(11$\bar{2}$0)-oriented CuSe$_{2}$Y surface in P3m1, trigonal, t$_{film}$ = 4.0 Å; N12-SX; VBM depth below vacuum: 5.57 eV
KPZn, (11$\bar{2}$0)-oriented film, slab thickness of about 8 Å; DFT-HSE06; calculated E$_{gap}$: 2.18 eV
Mg$_{2}$Pd$_{3}$Sc$_{3}$ in P6$_{3}$/mcm, hexagonal, neutral antisite Pd on the Sc sublattice, 32-atom supercell, referenced to the pure elements; PET-MAD-S 1.6 (machine-learned potential); defect formation enthalpy ΔH$_{f}$: 0.43 eV
RuZnSn4 in I4/mcm, neutral Sn vacancy, 24-atom cell; DFT-r2SCAN; density of states within about 0.4 eV of the Fermi energy: 0.277 states/eV per atom
(110)-oriented AgInPdRh surface in F$\bar{4}$3m, cubic, t$_{film}$ = 4.5 Å; DFT-PBEsol; γ$_{surf}$: 1.45 J/m^2
Mo$_{3}$S$_{7}$SeTi in Pm, monoclinic, neutral vacant S site (site 3 of 7), simulation box of 24 atoms; r²SCAN+D3(BJ); density of states within about 0.4 eV of the Fermi energy: 0.209 states/eV per atom
La2Ni4AuSb3 in P-4m2, Cd substituting for Au, 1 in 4; DFT-HSE06; substitution energy E$_{sub}$: 0.15 eV
Cd$_{4}$SeTe$_{6}$Zn$_{3}$ in R3m, rhombohedral; DFT-HSE06; calculated largest eigenvalue gap in the neighborhood of the Fermi level: 1.389 eV; calculated ε(lowest unoccupied) − ε(highest occupied): 1.389 eV
As$_{3}$Ga$_{4}$N in Amm2, orthorhombic, Si replacing Ga (next to 2 N), substituted fraction x = 1/16; DFT-PBEsol; density of states within about 0.4 eV of the Fermi energy: 0.117 states/eV per atom
(100)-oriented NPtScTi$_{2}$ surface in I4/mcm, tetragonal, t$_{film}$ = 8.5 Å; GAM; workfunction: 3.09 eV
(11$\bar{2}$0)-oriented AsAu$_{2}$PSr$_{2}$ surface in P$\bar{6}$m2, hexagonal, t$_{film}$ = 11.0 Å; sX-LDA; calculated E$_{gap}$: 0.23 eV
InAl2 in P-3m1, (11-20) surface, 4.5 Å film; DFT-r2SCAN (remark: doubtful); density of states within about 0.2 eV of the Fermi energy: 0.502 states/eV per atom
Al$_{3}$GaI$_{4}$S$_{4}$ in Cm, monoclinic; LAK; electron band mass: 0.50 m₀
rock-salt TiN in Fm-3m; DFT-PBEsol; density of states within about 0.4 eV of the Fermi energy: 0.397 states/eV per atom
Ru$_{3}$Sb$_{2}$Ti$_{2}$ in R3m, rhombohedral, Pb replacing Sb (11-fold site), substituted fraction x = 1/14; DFT-r2SCAN; substitution energy E$_{sub}$: 1.47 eV
Ga$_{2}$NV$_{3}$ in P4$_{1}$32, cubic, P replacing N, substituted fraction x = 1/4; DFT-PBEsol; density of states within about 0.4 eV of the Fermi energy: 0.663 states/eV per atom
Br$_{3}$Gd$_{5}$O$_{10}$Se$_{2}$ in C2/m, monoclinic, In replacing Se, substituted fraction x = 1/4; DFT-r2SCAN; total magnetic moment per cell: 71 μ_B; highest spin moment of any atom: 6.921 μ_B
AlAtSe in C2/m, monoclinic; HSE06+D3(BJ); calculated largest eigenvalue gap in the neighborhood of the Fermi level: 1.900 eV; calculated ε(lowest unoccupied) − ε(highest occupied): 1.900 eV
(100)-oriented IrMg$_{2}$Si$_{2}$ surface in P4/mbm, tetragonal, t$_{film}$ = 6.2 Å; DFT-PBEsol; density of states within about 0.2 eV of the Fermi energy: 0.466 states/eV per atom
Zn4Se3Te in Pmm2, neutral Te vacancy, 32-atom cell; MN12-SX; calculated largest eigenvalue gap in the neighborhood of the Fermi level: 2.300 eV; calculated ε(lowest unoccupied) − ε(highest occupied): 2.300 eV
AsIn$_{3}$Se$_{4}$Zn in P1, triclinic, neutral Ar at an interstitial site, simulation box of 36 atoms; DFT-HSE06; maximum host-atom displacement: 1.436 Å
Cu$_{4}$Ga$_{3}$SnSr$_{2}$ in P$\bar{4}$m2, tetragonal, neutral vacant Ga site (4-fold site), 30-atom supercell, referenced to the pure elements; DFT-HSE06 (remark: doubtful: it includes the strain energy of another functional's geometry); defect formation enthalpy ΔH$_{f}$: 1.00 eV
(101)-oriented CoIrTa$_{4}$ surface in P4/mcc, tetragonal, t$_{film}$ = 5.9 Å; DFT-r2SCAN; average nearest-neighbor distance: 2.536 Å; film thickness t from the outermost nuclear positions: 4.297 Å; shortest interatomic distance: 2.412 Å
Sc2IrCrO8 in Cmmm, Cl substituting for O (next to 1 Cr and 2 Sc), 6.25% Cl; vdW-DF; density of states within about 0.4 eV of the Fermi energy: 0.458 states/eV per atom; spin polarization near the Fermi level: 10.30 %; total magnetic moment per cell: 5.491 μ_B; highest spin moment of any atom: 1.726 μ_B
BiZr$_{8}$ in I4/mmm, tetragonal; DFT (LDA); density of states within about 0.4 eV of the Fermi energy: 1.200 states/eV per atom
CdGaSbTe in R3m; PET-OMAD-S (machine-learned potential); E$_{f}$: -0.23 eV atom⁻¹
CMgY$_{3}$ in Pm$\bar{3}$m, cubic; HSEsol; density of states within about 0.4 eV of the Fermi energy: 0.759 states/eV per atom
ScMo5 in C2/m, (100) surface, 4.8 Å film; DFT-PBEsol; workfunction: 4.15 eV
BaAuNiSn2 in P4/nmm, (100) surface, 9.4 Å film; DFT-r2SCAN; γ$_{surf}$: 0.75 J/m^2
AgCuSe$_{4}$SnZn in I$\bar{4}$, tetragonal, Hf replacing Sn, substituted fraction x = 1/4; r²SCANh; calculated largest eigenvalue gap in the neighborhood of the Fermi level: 1.055 eV; calculated ε(lowest unoccupied) − ε(highest occupied): 1.055 eV; vs expt.: AgCuSe4SnZn (alloy, I-4): band gap 1.12 eV (film)
Ga$_{4}$P$_{3}$Sb in R3m, rhombohedral, neutral antisite Ga on the P sublattice (site 2 of 3), simulation box of 32 atoms; MS0 (remark: doubtful); total magnetic moment per cell: 0.224 μ_B; highest spin moment of any atom: 0.051 μ_B
Pd$_{2}$SiY in P6$_{3}$/mmc, hexagonal; DFT-r2SCAN; calculated E$_{gap}$: 0.00 eV